Simulation summary

* gallium phosphide (space group No. 186): DFT (r2SCAN) enthalpy of formation -0.52 eV atom⁻¹; vs experimental value: GaP (F-43m): formation enthalpy = -103 kJ/mol (from red phosphorus, at 298 K, by solution calorimetry in liquid tin)
* double perovskite La2MnTiO6: r²SCAN+U enthalpy of formation -3.39 eV atom⁻¹
* YThSbAs (space group R3m): r²SCAN+rVV10 enthalpy of formation -1.47 eV atom⁻¹
* TaVN (space group No. 129): DFT (r2SCAN) enthalpy of formation -1.00 eV atom⁻¹
* Ra2BiO4 (space group No. 139): DFT (r2SCAN) enthalpy of formation -2.13 eV atom⁻¹
* potassium iodate (space group No. 161): DFT (r2SCAN) enthalpy of formation -0.99 eV atom⁻¹; vs experimental value: KIO3 (P1): formation enthalpy = -508 kJ/mol (298 K)
* LuGaO3 (space group R-3c): DFT (r2SCAN) enthalpy of formation -2.84 eV atom⁻¹
* potassium niobate (space group No. 148): r²SCANh enthalpy of formation -2.75 eV atom⁻¹; vs experimental value: KNbO3 (orthorhombic perovskite, Amm2): formation enthalpy = -1336 kJ/mol (powder, 298 K, oxide melt solution calorimetry with thermochemical cycle)
* Li12Al3Si4 (space group No. 220): DFT (r2SCAN) enthalpy of formation -0.14 eV atom⁻¹
* CsBa2Pd2Si15 (space group No. 74): DFT (r2SCAN) enthalpy of formation -0.20 eV atom⁻¹
* Bi6Sn4Te5 (space group No. 164): r²SCAN+rVV10 enthalpy of formation -0.17 eV atom⁻¹
* PtGeTe (space group No. 29): DFT-PBEsol enthalpy of formation -0.49 eV atom⁻¹
* NaPt2Si2 (space group No. 139): DFT (r2SCAN) enthalpy of formation -0.64 eV atom⁻¹
* Sb8Se3S9 (space group No. 2): HSE06+D3 enthalpy of formation -0.29 eV atom⁻¹
* Rh3Ir2Al5 (space group No. 166): DFT (r2SCAN) enthalpy of formation -1.12 eV atom⁻¹
* TlCuHfS3 (space group No. 62): DFT (r2SCAN) enthalpy of formation -1.14 eV atom⁻¹
* Pt4TeSe4 (space group No. 164): vdW-DF3-opt2 enthalpy of formation -0.24 eV atom⁻¹
* zinc germanium nitride (space group No. 122): DFT (r2SCAN) enthalpy of formation -0.32 eV atom⁻¹
* Sn8Te3S12Cl8 (space group No. 1), no spin: r²SCAN+rVV10 enthalpy of formation -0.65 eV atom⁻¹
* Ti4PdB6 (space group P-6m2): DFT (r2SCAN) enthalpy of formation -0.97 eV atom⁻¹
* W3Re2C2N (space group P-6m2): DFT-PBEsol enthalpy of formation -0.22 eV atom⁻¹
* NiPtS2 (space group P42/m): DFT (r2SCAN) enthalpy of formation -0.47 eV atom⁻¹
* La16As2O16Te3Se2 (space group No. 71): r²SCAN+rVV10 enthalpy of formation -3.28 eV atom⁻¹
* silica (space group No. 4): DFT (r2SCAN) enthalpy of formation -3.01 eV atom⁻¹; vs experimental value: SiO2 (alpha quartz, P3121): formation enthalpy = -910.7 kJ/mol, or -3.146 eV/atom (single crystal, 298.15 K)
* InGaAsP (space group R3m): r²SCAN+rVV10 enthalpy of formation -0.34 eV atom⁻¹
* Sc2SiBSe (space group No. 187): DFT (r2SCAN) enthalpy of formation -1.17 eV atom⁻¹
* CaAlZr6N8 (space group No. 156): DFT-PBEsol enthalpy of formation -1.77 eV atom⁻¹
* D019 Co3Pt: DFT (r2SCAN) enthalpy of formation -0.12 eV atom⁻¹
* VZn2Al (space group No. 123): DFT (r2SCAN) enthalpy of formation -0.20 eV atom⁻¹
* cesium aluminate (space group No. 227): r²SCANh enthalpy of formation -2.79 eV atom⁻¹
* lanthanum(III) tungstate (space group No. 15): DFT (r2SCAN) enthalpy of formation -2.87 eV atom⁻¹; vs experimental value: formation enthalpy = -4540 kJ/mol
* CsTlNi2Cr3O12 (space group P213): r²SCAN+U enthalpy of formation -1.65 eV atom⁻¹